[r²SCAN] copper trifluoride in Im-3, at 300 K: phononic part of the thermal conductivity = 8.0 W/(m·K), lattice thermal conductivity of a polycrystal with 100 nm grains = 6.3 W/(m·K), lattice contribution to the thermal diffusivity = 2.8 mm²/s
[r²SCAN] α-copper(II) diphosphate in C2/c, at 300 K: a-axis phonon thermal conductivity κ_ph = 2.6 W/(m·K), κ_lat (b axis) = 4.4 W/(m·K), c-axis lattice thermal conductivity = 3.3 W/(m·K)
[r²SCAN] calcium metaborate in Pbcn, at 300 K: phononic part of the thermal conductivity = 5.2 W/(m·K), isotopically pure lattice thermal conductivity = 5.4 W/(m·K), lattice thermal conductivity of a polycrystal with 100 nm grains = 4.6 W/(m·K), lattice contribution to the thermal diffusivity = 2.3 mm²/s, anharmonic linewidth/frequency (heat-capacity-weighted, %) = 2.4
[r²SCAN] NaZn(CO3)(OH) in Pc, at 300 K: phononic part of the thermal conductivity = 1.7 W/(m·K), isotopically pure lattice thermal conductivity = 1.7 W/(m·K), anharmonic linewidth/frequency (heat-capacity-weighted, %) = 4.0
[r²SCAN+rVV10] BSeF in R3m, at 300 K: phononic part of the thermal conductivity = 17 W/(m·K), isotopically pure lattice thermal conductivity = 17 W/(m·K), lattice thermal conductivity of a polycrystal with 100 nm grains = 9.3 W/(m·K), lattice contribution to the thermal diffusivity = 8.7 mm²/s, anharmonic linewidth/frequency (heat-capacity-weighted, %) = 1.1
[r²SCAN] BiYBa2O6 in R-3, at 300 K: phononic part of the thermal conductivity = 1.4 W/(m·K), isotopically pure lattice thermal conductivity = 1.4 W/(m·K), lattice thermal conductivity of a polycrystal with 100 nm grains = 1.4 W/(m·K), lattice contribution to the thermal diffusivity = 0.64 mm²/s, anharmonic linewidth/frequency (heat-capacity-weighted, %) = 4.3
[r²SCAN] LaTa3O9 in Pnma, at 300 K: a-axis phonon thermal conductivity κ_ph = 2.0 W/(m·K), κ_lat (b axis) = 5.1 W/(m·K), c-axis lattice thermal conductivity = 1.7 W/(m·K)
[r²SCAN] alpha-anhydrous cadmium sulfate in Pmn21, at 300 K: phononic part of the thermal conductivity = 1.6 W/(m·K), isotopically pure lattice thermal conductivity = 1.6 W/(m·K), lattice thermal conductivity of a polycrystal with 100 nm grains = 1.4 W/(m·K), lattice contribution to the thermal diffusivity = 0.72 mm²/s, anharmonic linewidth/frequency (heat-capacity-weighted, %) = 4.4
[r²SCAN] dithorium oxide phosphate in Cmce, at 300 K: a-axis phonon thermal conductivity κ_ph = 4.1 W/(m·K), κ_lat (b axis) = 2.5 W/(m·K), c-axis lattice thermal conductivity = 2.3 W/(m·K)
[r²SCAN+U] CrNb3P6O24 in R3, at 300 K: phononic part of the thermal conductivity = 1.9 W/(m·K), isotopically pure lattice thermal conductivity = 1.9 W/(m·K), lattice thermal conductivity of a polycrystal with 100 nm grains = 1.7 W/(m·K), lattice contribution to the thermal diffusivity = 1.0 mm²/s, anharmonic linewidth/frequency (heat-capacity-weighted, %) = 2.4
[r²SCAN] MoCaN3 in C2/m, at 600 K: a-axis phonon thermal conductivity κ_ph = 2.4 W/(m·K), κ_lat (b axis) = 4.7 W/(m·K), c-axis lattice thermal conductivity = 3.3 W/(m·K)
[r²SCAN] witherite (BaCO3) in Pnma, at 300 K: a-axis phonon thermal conductivity κ_ph = 2.7 W/(m·K), κ_lat (b axis) = 3.0 W/(m·K), c-axis lattice thermal conductivity = 2.9 W/(m·K) [observed: thermal conductivity = 2.3 W/(m K) (polycrystal, 99% dense, 308 K, steady state)]